crystal, symmetry, case, theory, remark, result, experiment
orthorhombic LaMn6Ge6 (lanthanum manganese germanide), Cmmm, -, r2SCAN meta-GGA, -, ρ 6.95 g/cm³; energy relative to competing phases 102 meV per atom; cohesive energy 3.83 eV atom⁻¹; D(EF) 0.35 per eV per atom, -
orthorhombic Co5Ni3 intermetallic, Cmmm, (111) slab, r2SCAN meta-GGA, -, WF 4.6 eV, -
orthorhombic VCaO3, -, -, "r2SCAN+U with the gap of HSE06, with independent particles", -, Im(ñ) of the film at 193 nm 1.23; index of refraction of the film at 193 nm 1.97, -
ZrSnSe4, Imm2, -, r2SCAN+rVV10, -, "largest eigenvalue of κ_lat (r2SCAN, phonon BTE, T = 300 K) 5.20 W m-1 K-1", -
monoclinic tantala, C2, -, r2SCAN meta-GGA, -, ρ 9.34 g/cm³; energy relative to competing phases 413 meV per atom; cohesive energy 6.98 eV atom⁻¹, "Ta2O5 (rhombic): cohesive energy = 7.1745 eV per atom (0 K); Ta2O5 (α, orthorhombic (low)): density = 8.3 g/cm³"
orthorhombic LiCaAs (lithium calcium arsenide), Pnma, -, HSE06 hybrid DFT, -, theoretical minimum direct band gap 1.80 eV; theoretical SOC-corrected band gap 1.74 eV, -
tetragonal H6O2TiF6, P4_12_12, (100) slab, r2SCAN+rVV10, -, specific surface energy 0.2 J m-2, -
Ba7B4S13, C2/c, -, HSE06 hybrid DFT, -, mean atomic volume 26 A^3/atom, volume = 25.84 Å³/atom (diffraction)
monoclinic Cu2SiSe3, Cc, (021) slab, r2SCAN+D4, may be polar, specific surface energy 0.6 J m-2, -
rhombohedral lanthanum oxyfluoride, -, -, r2SCAN meta-GGA, -, bulk modulus B 119 GPa, -
orthorhombic YOsSi (yttrium osmium silicide), Pnma, -, "Eliashberg theory (on r2SCAN's linear response, with PBEsol's spin-orbit correction)", -, "r2SCAN superconducting coherence length in the clean limit, including any spin-orbit correction 26 nm; λ⟨ω²⟩ (r2SCAN, with any SOC correction) 348 meV²; logarithmic average phonon frequency ω_log in r2SCAN, including any spin-orbit correction 16.0 meV", -
hexagonal Mg2Mo3O8 (magnesium molybdenum oxide), P6_3mc, -, r2SCAN+U, -, four-phonon scattering fraction for heat-carrying modes at 300 K from the Boltzmann transport equation with r2SCAN+U 1.7 %; r2SCAN+U isotope effect P = κ_pure/κ_nat − 1 on the lattice thermal conductivity at 300 K 5.58 %, -